Computed values

monoclinic Y2Cr2C3 (C2/m, no. 12); PBE; energy of formation -0.33 eV/atom
Co4SiP3 (Pm); r²SCAN; energy of formation -0.52 eV/atom
Co5Se6 (R-3); r²SCAN; energy of formation -0.26 eV/atom
YI3 (P63/mcm); r2SCAN+rVV10; energy of formation -1.57 eV/atom; vs experiment: YI3 (BiI3 type, R-3): formation enthalpy -599.5 kJ/mol
rhombohedral KCoS2 (R-3m, no. 166); PBE; energy of formation -0.66 eV/atom
hexagonal yttrium chloride (P6_3/m, no. 176); vdW-DF-cx; energy of formation -2.49 eV/atom; vs experiment: YCl3 (C2/m): formation enthalpy -1006 kJ/mol (298 K, solution calorimetry in 4 N HX)
BiBr (C2/m); r2SCAN+rVV10; energy of formation -0.53 eV/atom
orthorhombic CuPS3 (C222_1, no. 20); HSEsol; energy of formation -0.33 eV/atom
monoclinic niobium pentaiodide (C2/m, no. 12); optB86b-vdW; energy of formation -0.42 eV/atom; vs experiment: NbI5 (phase not stated): formation enthalpy -268.6 kJ/mol, or -0.464 eV/atom (298 K)
orthorhombic PdPtAl (Pnma, no. 62); PBE; energy of formation -0.86 eV/atom
rhombohedral Ca3La3Cr2N7 (R3, no. 146); r²SCAN; energy of formation -1.22 eV/atom
orthorhombic SrMnAs2 (Pnma, no. 62); r²SCAN; energy of formation -0.94 eV/atom